DFT results

Within HSE06, InAl4Sb3As2 in R3m is found to have a calculated bandgap energy of 1.10 eV. Al6AsSb5 in P3m1 was studied in LDA, where its calculated bandgap energy equals 0.42 eV. Within HSE06, Sr3CaRu4P4 in I4mm is found to have a calculated bandgap energy of 0.00 eV. Within HSE06, Mg3ZnO4 in P4/mmm (-4.5% uniaxial strain along [100], other dimensions held) is found to have a calculated bandgap energy of 4.66 eV. Ba2IrO4 in I4/mmm (-0.5% uniaxial strain along [110]) was studied in HSE06, where its calculated bandgap energy equals 0.00 eV. Measurements on Ba2IrO4 (I4/mmm) find a band gap of 0.11 eV (film, 295 K, optical absorption edge). Within HSE06, Mg2HgZn2Se5 in R3m (+1% uniaxial strain along [11-20]) is found to have a calculated bandgap energy of 1.45 eV. Ti3ReNi2 in P4/mmm was studied in HISS, where its calculated bandgap energy equals 0.00 eV. ZrGa2Si in P4/mmm was studied in HSE06, where its calculated bandgap energy equals 0.00 eV. Y2ScInN4 in P4/mmm (-1.5% biaxial strain in the (001) plane) was studied in HSEsol, where its calculated bandgap energy equals 0.72 eV. Within PBEsol, iron dioxide (FeO2) in P42nm (+0.8% uniaxial strain along [100]) is found to have a calculated bandgap energy of 0.00 eV. Within HSE06, TaZnSi2 in P4/mmm (on the lattice of TaZnAl2) is found to have a calculated bandgap energy of 0.00 eV. Within LDA, LaCd3Al2 in P6/mmm is found to have a calculated bandgap energy of 0.00 eV.